PBEsol gives cubic Fe4Ti3Si in Im-3m, no. 229 a volume of 11.7 Å³/atom.
PBEsol predicts that tetragonal MgVRh4Ga2 in P4/mmm, no. 123 has a volume of 13.6 Å³/atom.
r²SCAN predicts that tetragonal ZnMoF6 in I4/mmm, no. 139 has a volume of 15.6 Å³/atom.
Stillinger-Weber (force field) predicts that rhombohedral Cd3HgTe4 in R3m, no. 160 has a volume of 33.9 Å³/atom.
MACE-MPA-0 (machine-learned potential) gives Lu2AsTe in P63/mmc a volume of 25.3 Å³/atom.
MACE-MPA-0 (machine-learned potential) predicts that cubic CoNi3Se4 in P-43m, no. 215 (-1.5% (110) biaxial strain) has a volume of 18.5 Å³/atom.
BEEF-vdW gives rhombohedral Pd3NiSn2Sb6 in R-3, no. 148 a volume of 23.7 Å³/atom.
PBEsol predicts that tetragonal Hf5Hg4Al in P4/mmm, no. 123 has a volume of 19.8 Å³/atom.
vdW-DF-C09 gives trigonal PbInAlF6 in P312, no. 149 a volume of 17.2 Å³/atom.
PBEsol predicts that rhombohedral Al3B2P3As2 in R3m, no. 160 has a volume of 17.7 Å³/atom.
PET-OMat-S (machine-learned potential) gives tetragonal ZrTaNi2Si4 in P4mm, no. 99 a volume of 14.5 Å³/atom.
PET-OMat-S (machine-learned potential) predicts that trigonal AgPdAu2In in P3m1, no. 156 has a volume of 20.1 Å³/atom.
r²SCAN-L gives trigonal Yb2O2S in P-3m1, no. 164 (P = 3 GPa) a volume of 15.0 Å³/atom.
MACE-MPA-0+D3(BJ) (machine-learned potential) gives orthorhombic CdV2O6 in Amm2, no. 38 a volume of 17.6 Å³/atom. As measured, CdV2O6 (C2/m) has a volume of 12.01 Å³/atom (diffraction).
PBEsol predicts that tetragonal Fe2InSi in P4/mmm, no. 123 (AFM stacking of FM (100) layers) has a volume of 12.6 Å³/atom.
r²SCAN predicts that orthorhombic Sc4CSeS2 in Fmmm, no. 69 has a volume of 17.3 Å³/atom.
PBEsol predicts that cubic MnNi15 in Pm-3m, no. 221 has a volume of 10.5 Å³/atom.
TM predicts that YCuO3 in Pm-3m has a volume of 10.6 Å³/atom.
Stillinger-Weber (force field) predicts that rhombohedral Cd3HgZn4Se8 in R3m, no. 160 (P = 6 GPa) has a volume of 23.1 Å³/atom.
HSE06 predicts that orthorhombic Cu2CdSiTe4 in Fmm2, no. 42 has a volume of 28.2 Å³/atom.
r²SCAN+D3(BJ) gives triclinic C10H16N2O2 in P-1, no. 2 (P = 1 GPa) a volume of 7.5 Å³/atom. Measurements on C10H16N2O2 (P-1) at ambient pressure find a volume of 8.25 Å³/atom (150 K, diffraction).
r²SCAN predicts that orthorhombic Ru6Pd5Ni in Immm, no. 71 has a volume of 13.8 Å³/atom.
PBEsol gives D022 VPt3 (under uniaxial strain of -1% in the [001] direction) a volume of 14.4 Å³/atom. In experiments on unstrained VPt3 (I4/mmm), the volume is 14.58 Å³/atom (diffraction).
r²SCAN gives tetragonal LiBa2PtO6 in P4/mmm, no. 123 a volume of 13.3 Å³/atom.
PBEsol predicts that trigonal KMoOsO6 in P312, no. 149 (remark: doubtful) has a volume of 15.5 Å³/atom.
PBEsol predicts that InCuTiCl6 in P312 (+1.5% biaxial strain in the (0001) plane) has a volume of 25.2 Å³/atom.
PBEsol gives monoclinic CoNi3GeSi3 in Pm, no. 6 a volume of 12.0 Å³/atom.
PET-MAD-S 1.6 (machine-learned potential) gives rhombohedral PtP in R-3m, no. 166 a volume of 16.5 Å³/atom.
r²SCAN predicts that tetragonal Mo10B4AsP in I422, no. 97 has a volume of 12.6 Å³/atom.
MACE-MPA-0 (machine-learned potential) gives monoclinic BaSr2O3 in C2/c, no. 15 a volume of 19.0 Å³/atom.
r²SCAN gives monoclinic MgSn5Se6 in C2/m, no. 12 a volume of 26.5 Å³/atom.
r²SCAN gives orthorhombic Ca4AgSnN2 in Amm2, no. 38 (under uniaxial strain of +2.4% in the [001] direction) a volume of 21.6 Å³/atom.